Simulation summary

Calculations on trigonal ordered HgS<sub>0.5</sub>Te<sub>0.5</sub> (P3m1, no. 156) (in the unit cell of Cd<sub>2</sub>STe) with PBEsol yield a theoretical bandgap energy of 0.0 eV.
Calculations on monoclinic tungsten niobium vanadium silicide WNbVSi<sub>6</sub> (P2, no. 3) (-1.6% [001] uniaxial strain) with PBE yield a maximum distance from Nb to its first-shell neighbors of 2.709 Å and a mean lateral strain ε<sub>lat</sub> of 0.283 %.
With PBE, we obtain for a sheet of MoSe2 an E<sub>vac</sub> − E<sub>VBM</sub> of 5.3 eV.
Experimentally, MnC2O6 (C2/c) has a volume of 14.68 Å³/atom (diffraction). With PBE+D3(BJ), we obtain for monoclinic MnC2O6 (P2_1/c) (spins ferromagnetic) a mean atomic volume of 14 Å³/atom.
Calculations on rhombohedral scandium indium gallium oxide ScInGa<sub>2</sub>O<sub>6</sub> (R3, no. 146) (+2.4% biaxial strain parallel to (0001)) with r²SCAN yield a theoretical bandgap energy of 2.9 eV.
Calculations on trigonal ordered MoSe<sub>1.25</sub>Te<sub>0.75</sub> (P3m1, no. 156) with PBE+D3(BJ) yield a formation energy of -0.5 eV/atom.
With SevenNet-l3i5 (machine-learned potential), we obtain for Ta2GeC (P3m1) a mean atomic volume of 17 Å³/atom.
Calculations on ScMn2 (P63/mmc) with LDA yield a density of states within about 0.4 eV of the Fermi energy of 1.122 states/eV per atom.
With PBE, we obtain for tetragonal HfGeSi<sub>2</sub>O<sub>8</sub> (I-4m2, no. 119) a theoretical min. direct gap of 1.309 eV.
With LDA, we obtain for rutile NiF2 (P42/mnm) a net magnetic moment μ of 0.0 μB per atom.
Calculations on orthorhombic tungsten titanium oxide WTiO<sub>4</sub> (Cmmm, no. 65) (+2% biaxial (010) strain at constant perpendicular cell length) with r²SCAN (remark: doubtful: it includes the strain energy of another functional's geometry) yield an E<sub>strain</sub> of 32.15 meV atom⁻¹.
Calculations on trigonal titanium niobium nitride Ti<sub>5</sub>NbN<sub>6</sub> (P-3m1, no. 164) with MACE-MPA-0 (machine-learned potential) (remark: without LO-TO splitting) yield a highest Γ-point phonon frequency of 567 cm⁻¹.
Experimentally, Ta2O5 (α, tetragonal) has a density of 8.53 g/cm³ (X-ray). Calculations on monoclinic tantalum oxide Ta<sub>2</sub>O<sub>5</sub> (C2/m, no. 12) with PBE yield a lattice parameter a of 8.684 Å, a lattice constant b of 6.737 Å, a c-axis lattice parameter of 5.951 Å, a density of 5.648 g/cm^3, an average distance from each atom to its closest neighbor of 1.889 Å and a lattice parameter β (conventional cell) of 131.7 deg.
With LDA, we obtain for Ga3BSb4 (R3m) a mean atomic volume of 25 Å³/atom.
Calculations on cubic Ba<sub>2</sub>PTaO<sub>6</sub> (Fm-3m, no. 225) with PBE yield a density of 6.909 g/cm^3, an average distance from each atom to its closest neighbor of 2.200 Å, a lattice parameter a of 8.243 Å and an average of the 6 shortest interatomic distances from the P site of 2.114 Å.
Calculations on rutile SnO<sub>2</sub> (+2% biaxial strain parallel to (001)) with PBE yield an E<sub>strain</sub> of 7.349 meV atom⁻¹ and a mean in-plane normal stress in the tension-positive convention of 4.805 GPa.
With PBE+U, we obtain for monoclinic RuNiBa3O6 (C2/c) a mean atomic volume of 16 Å³/atom.
With PBE+U, we obtain for monoclinic barium strontium titanium oxide Ba<sub>2</sub>SrTi<sub>3</sub>O<sub>9</sub> (Cm, no. 8) (-1% biaxial strain parallel to (001)) (remark: doubtful) a hole effective mass (harmonic mean over directions) of 1.164 m0, an E<sub>strain</sub> of 2.971 meV atom⁻¹ and a mean in-plane normal stress in the tension-positive convention of -3.719 GPa.
With PBEsol, we obtain for orthorhombic ordered VTa<sub>0.5</sub>Nb<sub>0.5</sub>O<sub>4</sub> (Imm2, no. 44) (in the ferromagnetic phase) a lattice parameter a of 6.624 Å, a lattice constant b of 6.628 Å, a c-axis lattice parameter of 5.914 Å, a density of 6.443 g/cm^3 and an average distance from each atom to its closest neighbor of 1.964 Å.
Experiment gives BaS (Fm-3m) a formation enthalpy of -111.2 kcal/mol, or -2.411 eV/atom (291 K). With PET-OMAD-S (machine-learned potential), we obtain for hexagonal barium sulfide BaS (P6<sub>3</sub>/mmc, no. 194) (NiAs-type input structure) a formation energy of -2.0 eV/atom.
When BaSnO3 (cubic perovskite, Pm-3m) is measured, the highest zone-centre phonon is 723 cm⁻¹ (single crystal, LO3 mode, flux-grown, far-IR spectroscopy). Calculations on cubic BaSnO3 (Pm-3m) (+1.2% biaxial strain in the (110) plane) with rigid-ion Morse (force field) (remark: without LO-TO splitting) yield a highest Γ-point phonon frequency of 662 cm⁻¹.
Calculations on trigonal GeBi<sub>2</sub>Sb<sub>2</sub>Te<sub>7</sub> (P-3m1, no. 164) (+0.5% biaxial strain parallel to (0001)) with rev-vdW-DF2 yield a theoretical bandgap energy of 0.2 eV.
Calculations on VNbC (P3m1) with WC yield a density of states within about 0.2 eV of the Fermi energy of 0.575 states/eV per atom and a ⟨v<sub>F</sub>⟩ of 2.370 10⁵ m/s.
With PET-MAD-S 1.6 (machine-learned potential), we obtain for rhombohedral calcium gallium scandium nitride CaGaScN<sub>2</sub> (R3m, no. 160) a bulk modulus K of 110 GPa.
With CHGNet 0.3.0 (machine-learned potential), we obtain for rhombohedral intermetallic YFe<sub>3</sub> (R-3m, no. 166) (+0.75% [0001] uniaxial strain) an E<sub>strain</sub> of 0.256 meV atom⁻¹ and a uniaxial normal stress (compression negative) of 0.735 GPa.
With SevenNet-0 (machine-learned potential), we obtain for orthorhombic ordered In<sub>0.5</sub>Ga<sub>0.5</sub>Se<sub>0.5</sub>Te<sub>0.5</sub> (Fmmm, no. 69) a mean atomic volume of 30 Å³/atom.
Calculations on orthorhombic ordered Hf<sub>0.5</sub>Zr<sub>0.5</sub>Ge (Pmmn, no. 59) with revPBE yield a density of states within about 0.4 eV of the Fermi energy of 0.434 states/eV per atom.
With PBEsol, we obtain for orthorhombic InPO<sub>4</sub> (Pnma, no. 62) a formation energy of -2.1 eV/atom.
With HSE06, we obtain for cubic europium cobalt oxide Eu<sub>3</sub>CoO<sub>4</sub> (Pm-3m, no. 221) a theoretical bandgap energy of 0.0 eV.
Experimentally, WSSe (alloy, P63/mmc) has an optical gap of 1.77 eV (1 layer, micro-photoluminescence peak). With PBE0, we obtain for WSSe (P-3m1) (-1.2% uniaxial strain along [1-100]) a theoretical min. direct gap of 3.092 eV.
Calculations on diamond (C) (-2% biaxial strain parallel to (001)) with PBE+D3(BJ) yield an E<sub>strain</sub> of 17.20 meV atom⁻¹ and a mean in-plane normal stress in the tension-positive convention of -25.14 GPa.
Calculations on cubic ordered In<sub>0.75</sub>Ga<sub>0.25</sub>As (P-43m, no. 215) with PBE yield a mean atomic volume of 28 Å³/atom.